MACE-MPA-0 (machine-learned potential) predicts that ilmenite AgSbO3 [R-3] has an atomic volume of 14.3 Å3/atom. Experimentally, AgSbO3 (Fd-3m) has a volume of 13.44 Å³/atom (298 K, diffraction).
LDA predicts that cubic HfSiO₄ [F4̄3m, No. 216] has an atomic volume of 22.8 Å3/atom. Experiment gives HfSiO4 (I41/amd) a volume of 10.73 Å³/atom (diffraction).
rigid-ion Morse (force field) predicts that antifluorite Li₂O (+2% biaxial strain in the (111) plane) has an atomic volume of 8.4 Å3/atom. As measured, unstrained Li2O (Fm-3m) has a volume of 8.22 Å³/atom (diffraction).
PET-MAD-S 1.6 (machine-learned potential) gives monoclinic InGaAl₂O₆ [Cm, No. 8] (-1% biaxial strain in the (001) plane) an atomic volume of 10.2 Å3/atom.
LDA predicts that Zr2CN [C2/m] has an atomic volume of 12.1 Å3/atom.
PET-OMat-S (machine-learned potential) gives orthorhombic TaV₂NbSi₄ [Pmmm, No. 47] (at 8 GPa) an atomic volume of 13.8 Å3/atom.
PBEsol gives rhombohedral Ni₃SeO₆ [R3, No. 146] (+1% biaxial strain in the (10-10) plane) (remark: not the ground state) an atomic volume of 9.7 Å3/atom.
Stillinger-Weber (force field) gives tetragonal ZnHgTe₂ [P4̄m2, No. 115] an atomic volume of 30.9 Å3/atom.
LDA predicts that orthorhombic Zn₅SSe₃Te [Imm2, No. 44] has an atomic volume of 22.6 Å3/atom.
PET-OMAD-S (machine-learned potential) gives Al2PAs [R3m] an atomic volume of 21.6 Å3/atom.
r2SCAN gives orthorhombic BaGe₆N₈ [Imm2, No. 44] an atomic volume of 13.9 Å3/atom.
PET-OMat-S+D3(BJ) (machine-learned potential) gives WMoS3Te [P3m1] (+1.5% biaxial strain in the (0001) plane) an atomic volume of 19.4 Å3/atom.
MACE-MPA-0 (machine-learned potential) predicts that rhombohedral Li₂NbBiS₆ [R3̄, No. 148] (remark: doubtful: it relaxed to a cell whose proportions differ from the given one's by over 8%) has an atomic volume of 21.0 Å3/atom.
SevenNet-l3i5 (machine-learned potential) gives trigonal InGaN₂ [P3m1, No. 156] (at 6 GPa) an atomic volume of 13.3 Å3/atom.
PBE gives hexagonal Ca₅As₃H [P6₃/mcm, No. 193] (-1% biaxial strain in the (0001) plane) an atomic volume of 22.9 Å3/atom.
PBEsol predicts that Ru3NiCuAl3 [Amm2] (-0.5% biaxial strain in the (001) plane) has an atomic volume of 12.7 Å3/atom.
PET-OMat-S (machine-learned potential) predicts that TaWCo6 [P-6m2] (-2% uniaxial strain along [0001]) has an atomic volume of 11.6 Å3/atom.
CHGNet 0.3.0+D3(BJ) (machine-learned potential) predicts that w-AlN has an atomic volume of 10.4 Å3/atom. In the lab, AlN (P63mc) shows a volume of 10.43 Å³/atom (diffraction).
MACE-MPA-0 (machine-learned potential) gives Cu3Au-type Pt₃Sn (at 2.5 GPa) an atomic volume of 16.5 Å3/atom. When Pt3Sn (Pm-3m) at ambient pressure is measured, the volume is 16.00 Å³/atom (diffraction).
vdW-DF-cx predicts that rhombohedral NaLiTaNbO₆ [R3, No. 146] (-0.75% biaxial strain in the (0001) plane) has an atomic volume of 11.3 Å3/atom.
PBE predicts that chalcopyrite ZnSnP₂ has an atomic volume of 23.2 Å3/atom.
SevenNet-l3i5 (machine-learned potential) predicts that Au2PdIn [P3m1] has an atomic volume of 18.7 Å3/atom.
MACE-MPA-0+D3(BJ) (machine-learned potential) gives SnGeSiN4 [P21/m] (-3% biaxial strain in the (001) plane) an atomic volume of 12.7 Å3/atom.
r2SCAN predicts that trigonal NbMoN₂ [P3̄m1, No. 164] has an atomic volume of 10.4 Å3/atom.